We ran r²SCAN on AuYGe in P6_3mc and found that its formation enthalpy is -0.92 eV per atom.
We ran AM05 on W3Al2O12 in Pbcn (remark: without LO-TO splitting) and found that its top zone-centre optical mode is 1041 cm^-1.
We ran B3LYP on CsCl-type CoHf and found that its lattice parameter along the a axis is 3.222 Å. When it is measured, a = 3.164 Å (CsCl type).
We ran optB88-vdW on BiAgCs2Br6 in Fm-3m and found that its cell volume per atom is 36.3 Å³/atom.
We ran GGA-PBE on Sn3Lu5 in P6_3/mcm and found that its formation enthalpy is -0.65 eV per atom.
We ran vdW-DF3-opt2 on PbFCl-type BaClF and found that its longitudinal velocity of sound is 4.06 km s⁻¹, its transverse speed of sound is 2.14 km s⁻¹ and its Θ_D is 250 K.
We ran revPBE on rocksalt YS in Fm-3m and found that its cell volume per atom is 21.5 Å³/atom. Measurements on it find a volume of 20.65 Å³/atom (diffraction).
When orthorhombic Ru2Si3 is calculated with GGA-PBE, the calculated energy band gap is 0.55 eV. In experiments on it, the band gap is 0.7 eV (low-temperature, thermal gap, approximate).
We ran LAK on MnGdO3 in Pnma and found that its longitudinal velocity of sound is 5.95 km s⁻¹, its transverse speed of sound is 3.20 km s⁻¹ and its Θ_D is 462 K. When it is measured, the Debye temperature is 474 K (orthorhombic, 300 K).
When pyrochlore Y2Ti2O7 in Fd-3m is calculated with r²SCAN, the highest Γ phonon frequency (with NAC) is 783 cm^-1.
When alpha-NbBiO4 is calculated with PBE0, the lattice parameter along the a axis is 5.707 Å, the lattice parameter b is 11.720 Å and the cell length c is 5.013 Å. Measurements on NbBiO4 (Pnna) find a = 5.683, b = 11.717, c = 4.985 Å (diffraction, on the paper's own axes).
We ran revPBE+D3, Reuss's bound, as under hydrostatic pressure on rhodochrosite (MnCO3) (remark: D3 may have made this false) and found that its bulk elastic modulus is 95 GPa. When it is measured, the bulk modulus is 114 GPa (rhodochrosite, 300 K).
When tetragonal LaOCl in P4/nmm is calculated with r²SCAN+rVV10, the lattice parameter along the a axis is 4.102 Å and the cell length c is 6.896 Å. As measured, it has a = 4.119, c = 6.883 Å.
When Ca3Cr2Si3O12 in Ia-3d is calculated with optB88-vdW, the lattice parameter along the a axis is 12.049 Å. In experiments on it, a = 11.999 Å (garnet, 299 K, X-ray diffraction).
When chalcopyrite CdGeAs2 in I-42d is calculated with revPBE+D3, the cell volume per atom is 24.8 Å³/atom.
When CrAg2O4 in Pnma is calculated with r²SCANh, the cell volume per atom is 13.8 Å³/atom. When CrAg2O4 (Pnma) is measured, the volume is 13.99 Å³/atom (diffraction).
We ran r²SCAN0 on spinel Cr2ZnSe4 and found that its calculated energy band gap is 2.18 eV. Experimentally, it has an optical gap of 1.28 eV (spinel, absorption edge).
We ran rev-vdW-DF2 on D024 Pd3Ti in P6_3/mmc and found that its formation enthalpy is -0.67 eV per atom. As measured, it has a formation enthalpy of -260 kJ/mol (powder, direct synthesis calorimetry).
We ran LDA on Cu3Ba2O4Cl2 in I4/mmm and found that its cell volume per atom is 18.1 Å³/atom. When it is measured, the volume is 19.10 Å³/atom (diffraction).
When wakefieldite (VCeO4) is calculated with SCAN, the μ_spin(Ce) is 0.82 μ_B.
We ran HSE06+D3 on Cs2In2Te6O16 in P-1 and found that its lattice parameter along the a axis is 5.780 Å, its lattice parameter b is 7.699 Å, its cell length c is 11.189 Å, its unit-cell parameter α is 79.19 °, its interaxial angle β is 89.48 ° and its γ is 69.41 °.
We ran r²SCAN+rVV10 on Ga2MgS4 in C2/c and found that its formation enthalpy is -1.09 eV per atom.
We ran GGA-PBEsol on cubic EuF2 and found that its shear modulus (isotropic average) is 31.4 GPa, its orientation-averaged Young's modulus is 82.8 GPa, its Poisson's ratio of a randomly oriented polycrystal is 0.318, its elastic stiffness coefficient c11 is 121 GPa, its elastic stiffness coefficient c12 is 53.2 GPa and its elastic stiffness coefficient c13 is 53.2 GPa. In experiments on EuF2 (Fm-3m), the shear modulus is 30.79 GPa (fluorite, single crystal, 300 K, Hill average of single-crystal constants, ultrasonic pulse), the Poisson's ratio is 0.294 (fluorite, 300 K, Hill average, ultrasonic pulse), the C11 is 121.6 GPa (fluorite, single crystal, 77 K, ultrasonic) and the C12 is 43.4 GPa (fluorite, single crystal, 300 K, ultrasonic).
We ran r²SCAN+D4 on Sn2Rh in I4/mcm and found that its formation enthalpy is -0.38 eV per atom.